DFT results

Ba2SrI6 [No. 139] by r²SCAN+rVV10 => frequency of the lowest-lying optical mode 25 cm-1, maximum vibrational wavenumber 127 cm-1
NaMnSb [No. 129] by r²SCAN => heat of formation -0.52 eV atom⁻¹
Ag2ZnSiO4 [No. 134] by r²SCAN => volume 13.9 Å^3/atom; vs expt.: Ag2ZnSiO4 (Pc): volume = 12.98 Å³/atom (diffraction)
Cs2UO2I4 [No. 12] by r²SCAN => volume 44.2 Å^3/atom
CeHf2O6 [No. 29] by r²SCAN => theoretical density 9.12 g cm⁻³, signed distance to the hull of all other phases (positive above) 54 meV per atom, E_coh 7.47 eV atom⁻¹
LiGaRh4O8 [No. 216] by Boltzmann equation in r²SCAN => ratio of coherence conductivity κ_c to total lattice thermal conductivity κ_L at 300 K (BTE with the r2SCAN functional) 0.0 %, isotropic average of the lattice thermal conductivity at 300 K at the r2SCAN level 56.2 W m-1 K-1, ratio of maximum to minimum directional lattice thermal conductivity at 300 K from the Boltzmann transport equation with the r2SCAN functional 1.00, lattice thermal conductivity along the least conductive direction at 300 K (BTE, r2SCAN) 56.17 W m-1 K-1, average relative linewidth ⟨Γ/ω⟩ at 300 K from the r2SCAN phonon Boltzmann equation 0.6 %
Cs4Te2Cl3 [P4/mmm] by r²SCAN+rVV10 => volume 37.7 Å^3/atom
KIO3 [No. 197] by HSE => computed direct band gap 4.07 eV; vs expt.: KIO3 (P1): optical gap = 4.02 eV (single crystal, 298 K, optical absorption edge)
KPd2Se3 [No. 166] by an independent-particle absorption spectrum (r²SCAN, shifted to HSE06's gap) => threshold energy hν for an absorption coefficient of 1 per micron 1.16 eV, ε_∞ (IPA) 11.12, spread of the absorption onset energy E_onset between polarisations 0.09 eV, computed absorption onset relative to the band gap 0.03 eV
LuNbCo2Ge4 [No. 71] by r²SCAN => magnetic moment per atom 0.00 μB per atom
CsAsO3 [No. 36] by r²SCAN, of the electrons alone, at long wavelengths => refr. index 1.575, birefringence Δn 0.033
BaPt2P2 [No. 123] by r²SCAN => heat of formation -0.86 eV atom⁻¹